Calculated properties

DFT-PBEsol gives Hf<sub>2</sub>Nb<sub>3</sub>N<sub>5</sub> in I4/mmm a formation enthalpy of -1.54 eV per atom.

PET-OMAD-S (machine-learned potential) predicts that W<sub>2</sub>VGe<sub>2</sub>Si<sub>4</sub> in C2/m has a G<sub>H</sub> of 148.3 GPa, a Hill-averaged Young's modulus of 353.9 GPa, a ν<sub>VRH</sub> of 0.193, a polycrystalline longitudinal sound velocity of 6.522 km s⁻¹, a speed of sound (shear waves, polycrystal) of 4.024 km s⁻¹ and a Debye temperature from elastic constants of 553.4 K.

DFT-PBEsol gives a 2D slab of bismuth telluride a lowest zone-center optical phonon frequency (negative if imaginary) of 38.48 1/cm.

DFT-PBEsol predicts that TiGe in F-43m (remark: without LO-TO splitting) has a highest Γ-point phonon frequency of 254 1/cm.

DFT (LDA) gives nickel an electronic density of states near the Fermi level (within about 0.2 eV) of 1.674 states/eV per atom, a mean carrier speed at the Fermi energy of 2.837 10⁵ m/s, an electron spin polarization in an energy window around E<sub>F</sub> of -79.03 % and a largest local magnetic moment (spin contribution) of 0.642 Bohr magnetons. As measured, it has an ordered moment of 0.6 μB (for Ni, reduced to saturation at 0 K).

DFT-PBEsol gives Sc<sub>2</sub>InGaO<sub>6</sub> in R3 (remark: doubtful) a hole conductivity effective mass (directional harmonic mean) of 1.473 mₑ.

DFT-PBEsol gives ZrNbTa<sub>2</sub>Si<sub>4</sub> in Pmmm a V/N of 15.9 A^3/atom.

DFT-PBEsol predicts that InGa<sub>2</sub>AlP<sub>4</sub> in Amm2 (-3% biaxial strain in the (100) plane, other dimensions held) has a lowest zone-center optical phonon frequency (negative if imaginary) of 50.20 1/cm.

DFT-r2SCAN gives Cu<sub>3</sub>VI<sub>6</sub>O<sub>18</sub> in P-1 a largest local magnetic moment (spin contribution) of 1.880 Bohr magnetons.

DFT-PBE gives Co<sub>4</sub>Hf<sub>4</sub>Ge<sub>7</sub> in I4/mmm (+0.5% biaxial strain in the (001) plane) a strain along the (001) plane normal of -0.257 %.

WC predicts that Mg<sub>3</sub>ZnO<sub>4</sub> in R-3m has a B<sub>0</sub> of 160 GPa.

PBE+U predicts that Mn<sub>2</sub>AlO<sub>3</sub>F in Pnma has a magnetization M of 0.00 μB/atom.

PET-MAD-S 1.6 (machine-learned potential) predicts that ZrVSi<sub>2</sub> in R-3m (remark: doubtful: it relaxed to a cell whose proportions differ from the given one's by over 8%) has a C44 of 118.4 GPa, a ν<sub>VRH</sub> of 0.246, a polycrystalline longitudinal sound velocity of 7.009 km s⁻¹, a speed of sound (shear waves, polycrystal) of 4.067 km s⁻¹ and a Debye temperature from elastic constants of 525.0 K.

DFT-PBEsol predicts that CoNi<sub>4</sub>Cu<sub>5</sub> in P-6m2 (remark: doubtful) has an electronic density of states near the Fermi level (within about 0.2 eV) of 1.147 states/eV per atom.

DFT-PBEsol predicts that ZrSiC<sub>2</sub> in P3m1 (P3m1 order with 12% unlike pairs) has a V/N of 13.2 A^3/atom.

DFT (LDA) gives ScNi<sub>3</sub> in Pm-3m (on the lattice of ScPd3) a theoretical bandgap of 0.00 eV.